crystal, space group, case, measured, method, remark, result
TiSi6C7, R3m, -, -, rSCAN, -, hole mass (harmonic mean over directions) 0.779 m_e
Co4GeSi3, R3, +3.38% shear strain between [11-20] and [0001], -, PET-OMat-S (machine-learned potential), -, energy relative to the unstrained cell 3.951 meV/atom; shear stress 3.315 GPa
indium aluminum nitride InAlN2, R3m, -, "Al0.5In0.5N (alloy, wurtzite, P63mc): optical gap = 2.56 eV (film, sputtered on sapphire, degenerate n-type 10^20-10^21 cm-3, Burstein-Moss shifted)", hybrid DFT (HSE06), -, calculated smallest direct gap 1.939 eV
tantalum niobium phosphide TaNbP2, Pmm2, -0.5% uniaxial strain along [100], -, DFT (PBEsol), -, lattice constant a 3.269 Å; lattice constant b 3.323 Å; lattice constant c 5.699 Å; density 9.009 g/cm³; mean distance to the nearest neighbour 2.518 Å; shortest distance from P to its first shell of neighbours 2.517 Å
TaRuRhCo intermetallic, Pmmm, at 7.5 GPa, -, DFT (r2SCAN), -, density of states within about 0.2 eV of the Fermi level 0.804 states/eV per atom; mean Fermi velocity 4.111 10⁵ m/s
Mo2RuCoSi2, Pmmm, -2.4% biaxial strain in the (001) plane, -, BLYP, -, calculated band gap 0.00 eV
silicon(IV) oxide (SiO2), Ima2, -, -, PBE+D3, doubtful, hole mass (harmonic mean over directions) 3.760 m_e
Ga3AlAs3Sb, Cm, -0.8% uniaxial strain along [001], -, DFT (r2SCAN), -, mean electron mass 0.08 electron masses
Bi2Sb2Se3Te3, Pm, +1.5% shear strain between [100] and [010], -, PBE+D3(BJ), -, energy relative to the unstrained cell 0.624 meV/atom; shear stress 0.447 GPa
Al3As2Sb, Imm2, -, -, DFT-LDA, -, mean electron mass 0.35 electron masses
LaSi2NbO8, I-4m2, -, -, DFT (r2SCAN), -, calculated smallest direct gap 2.672 eV
gallium monoselenide (GaSe), -, "ultrathin sheet, +2% biaxial strain in its plane", -, DFT (PBEsol), -, lowest optical phonon at the zone centre (negative if imaginary) 53.32 cm⁻¹
Si11GeN16, P1, +1% uniaxial strain along [001], -, GFN1-xTB (tight binding), -, volume 11.6 Å³ per atom
Al2Cu intermetallic, P-3m1, +1% biaxial strain in the (0001) plane, -, DFT (r2SCAN), doubtful, energy relative to the unstrained cell 1.715 meV/atom
hafnium tungsten vanadium carbide HfWVC2, R3m, -, -, DFT (PBEsol), -, "density of states within about 0.2 eV of the Fermi level 0.320 states/eV per atom; Drude plasma energy (mean over directions) 4.188 eV; Drude plasma energy (in the basal plane) 4.176 eV; Drude plasma energy (along c) 4.210 eV; resistivity times mean free path, ρλ (mean over directions) 15.39 10⁻¹⁶ Ω m²; resistivity times mean free path, ρλ (in the basal plane) 15.37 10⁻¹⁶ Ω m²"
Mo2Se3Te, Pmm2, -2.25% biaxial strain in the (010) plane, "Mo2Se3Te (alloy, P63/mmc): optical gap = 1.42 eV (1 layer, photoluminescence peak)", GLLB-SC, -, calculated band gap 0.54 eV
VSn2 intermetallic, P6222, -, -, DFT (PBEsol), -, density of states within about 0.2 eV of the Fermi level 0.706 states/eV per atom; spin polarisation near the Fermi level 29.32 %; largest spin moment on one atom 0.509 μB
hafnium cobalt nickel silicide HfCoNiSi2, I-4m2, +2.4% biaxial strain in the (001) plane, -, DFT (PBEsol), -, lattice constant a 3.779 Å; lattice constant c 9.438 Å; density 8.679 g/cm³; mean distance to the nearest neighbour 2.377 Å; shortest distance from Co to its first shell of neighbours 2.244 Å; longest distance from Co to its first shell of neighbours 2.244 Å
titanium niobium oxide TiNbO4, I-4m2, -, -, rSCAN, -, calculated band gap 0.00 eV
silicon diarsenide (SiAs2), Pa-3, on the lattice of SiP2, -, PET-OMAD-S (machine-learned potential), -, longitudinal speed of sound in a polycrystal 6.799 km/s; transverse speed of sound in a polycrystal 3.450 km/s; elastic Debye temperature 463.7 K
lead tin titanium oxide Pb2SnTiO6, Imm2, -, -, DFT (PBE), -, density 8.254 g/cm³; mean distance to the nearest neighbour 2.052 Å; lattice constant a 5.792 Å; lattice constant b 8.066 Å; lattice constant c 5.829 Å; mean distance from the Sn site to its 6 nearest neighbours 2.093 Å
ScAl5N6, R3, -, -, DFT (PBE), -, elastic constant C33 252.4 GPa; elastic constant C44 104.3 GPa; Poisson's ratio (Hill average) 0.271; longitudinal speed of sound in a polycrystal 9.719 km/s; transverse speed of sound in a polycrystal 5.447 km/s; elastic Debye temperature 806.7 K
EuCdSTe, R3m, -, -, SCAN, doubtful, density of states within about 0.2 eV of the Fermi level 0.256 states/eV per atom; spin polarisation near the Fermi level 90.15 %
BiAs3Se2Te4, Imm2, -, -, DFT (r2SCAN), doubtful: it includes the strain energy of another functional's geometry, energy of formation 0.11 eV per atom